r2SCAN meta-GGA gives BaBeGeO<sub>4</sub> (space group P6<sub>3</sub>, no. 173) a mean atomic volume of 13.8 Å³/atom.

r2SCAN+rVV10 predicts that O<sub>3</sub>W (space group Pnma, no. 62) has a mean atomic volume of 12.2 Å³/atom. Experiment gives O3W (P21/c) a volume of 13.22 Å³/atom (diffraction).

r2SCAN+rVV10 predicts that BaN<sub>2</sub>Pa (space group P4/nmm, no. 129) has a mean atomic volume of 20.9 Å³/atom.

r2SCAN+rVV10 gives Hf2CI2 (space group P21/m) a mean atomic volume of 24.4 Å³/atom.

r2SCAN meta-GGA predicts that C<sub>2</sub>InS<sub>2</sub>Ta<sub>3</sub> (space group P6<sub>3</sub>/mmc, no. 194) has a mean atomic volume of 15.6 Å³/atom.

r2SCAN meta-GGA predicts that Cu<sub>2</sub>Se<sub>8</sub>Zn<sub>7</sub> (space group Imm2, no. 44) has a mean atomic volume of 21.9 Å³/atom.

r2SCAN+rVV10 gives Li2Al2GeTe6 (space group I-42d) a mean atomic volume of 31.2 Å³/atom.

r2SCAN+rVV10 predicts that Cl<sub>2</sub>H<sub>8</sub>N<sub>4</sub>Zn (space group C2/m, no. 12) has a mean atomic volume of 9.2 Å³/atom. In the lab, it shows a volume of 9.44 Å³/atom (diffraction).

r2SCAN meta-GGA gives Co<sub>2</sub>P<sub>2</sub>Sm (space group Pnma, no. 62) a mean atomic volume of 15.1 Å³/atom.

r2SCAN meta-GGA gives In<sub>17</sub>Mo<sub>2</sub>NbO<sub>36</sub>Tc (space group P1, no. 1) a mean atomic volume of 12.2 Å³/atom.

r2SCAN+U predicts that As<sub>4</sub>Ca<sub>3</sub>CoO<sub>14</sub> (space group C2, no. 5) has a mean atomic volume of 13.6 Å³/atom.

r2SCAN meta-GGA gives N<sub>4</sub>Si<sub>2</sub>W (space group R3m, no. 160) a mean atomic volume of 10.6 Å³/atom.